Computed values

LDA predicts that 2H-WS2 (space group P63/mmc) (+3.38% shear strain between [11-20] and [0001]) (remark: without LO-TO splitting) has an ω_max(Γ) of 442 cm^-1. As measured, WS2 (P63/mmc) has a highest zone-centre phonon of 438 cm⁻¹ (at 300 K, by infrared reflectance, on a pressed pellet).
Tersoff (force field) gives tetragonal beryllium oxide (space group P4₂/mnm) (+2% uniaxial strain along [110]) (remark: without LO-TO splitting) an ω_max(Γ) of 1968 cm^-1. Experimentally, unstrained BeO (bromellite, P63mc) has a highest zone-centre phonon of 1097 cm⁻¹ (Raman).
PET-MAD-S 1.6 (machine-learned potential) predicts that Ti2PtPdGa2 (space group P-6m2) (at 4 GPa) (remark: without LO-TO splitting) has an ω_max(Γ) of 307 cm^-1.
PET-OMat-S+D3(BJ) (machine-learned potential) predicts that tetragonal Mg₂CdZnS₄ (space group P4̄m2) (remark: without LO-TO splitting) has an ω_max(Γ) of 410 cm^-1.
PBEsol predicts that wurtzite indium arsenide (+2% uniaxial strain along [11-20]) (remark: without LO-TO splitting) has an ω_max(Γ) of 210 cm^-1. Experimentally, InAs (P63mc) has a highest zone-centre phonon of 217.2 cm⁻¹ (nanostructure, 78 K, Raman scattering).
PBEsol gives tetragonal Ta₄WCr (space group P4/mmm) (remark: without LO-TO splitting) an ω_max(Γ) of 237 cm^-1.
r2SCAN predicts that LaCuBi2 (space group P4/nmm) (remark: without LO-TO splitting) has an ω_max(Γ) of 139 cm^-1.
HSE12 predicts that rhombohedral K₃ScCl₆ (space group R3̄) (remark: without LO-TO splitting) has an ω_max(Γ) of 287 cm^-1.
PBEsol gives tetragonal Cs₄RbCuO₂Te (space group P4/mmm) (on the lattice of Cs4RbCuO2Se) (remark: without LO-TO splitting) an ω_max(Γ) of 625 cm^-1.
MACE-MPA-0 (machine-learned potential) gives orthorhombic Ca₂Si₃ (space group Immm) (remark: without LO-TO splitting) an ω_max(Γ) of 286 cm^-1.
PET-OMat-S (machine-learned potential) predicts that Hf2PdSi2 (space group Immm) (remark: without LO-TO splitting) has an ω_max(Γ) of 436 cm^-1.
rVV10 predicts that tetragonal NOClF₄ (space group I4cm) (at 3 GPa) (remark: without LO-TO splitting) has an ω_max(Γ) of 2153 cm^-1.
r2SCAN predicts that hexagonal YPd₂Al (space group P6₃/mmc) (at 12 GPa) (remark: without LO-TO splitting) has an ω_max(Γ) of 330 cm^-1.
PET-OMAD-S (machine-learned potential) gives orthorhombic GaAlPSb (space group Pmc2₁) (remark: without LO-TO splitting) an ω_max(Γ) of 420 cm^-1.
LDA gives tetragonal Sr₂RuN₂ (space group I4/mmm) (remark: without LO-TO splitting) an ω_max(Γ) of 824 cm^-1.
PBEsol predicts that tetragonal Mo₂RuCu (space group P4mm) (remark: without LO-TO splitting) has an ω_max(Γ) of 231 cm^-1.
r2SCAN predicts that tetragonal Ta₄MnCo (space group I422) (remark: without LO-TO splitting) has an ω_max(Γ) of 321 cm^-1.
GAM gives rhombohedral Ga₃AlAs₂Sb₂ (space group R3m) (+2% uniaxial strain along [1-100]) (remark: without LO-TO splitting) an ω_max(Γ) of 326 cm^-1.
r2SCAN gives ZrGe2 (space group P6222) (remark: without LO-TO splitting) an ω_max(Γ) of 232 cm^-1.
r2SCAN gives tetragonal HfTiCu (space group P4/nmm) (remark: without LO-TO splitting) an ω_max(Γ) of 295 cm^-1.
r2SCAN predicts that CsF2 (space group I4/mmm) (remark: doubtful: the differences between the cells may be largely numerical noise or rounding; without LO-TO splitting) has an ω_max(Γ) of 320 cm^-1.
r2SCAN predicts that tetragonal InAl₂PAs₂ (space group I4̄m2) (remark: without LO-TO splitting) has an ω_max(Γ) of 406 cm^-1.
PBEsol predicts that orthorhombic Ga₃B₂As₅ (space group Imm2) (remark: without LO-TO splitting) has an ω_max(Γ) of 605 cm^-1.
PBEsol gives tetragonal Na₄Be₄AsP₃ (space group I4mm) (at 9 GPa) (remark: without LO-TO splitting) an ω_max(Γ) of 633 cm^-1.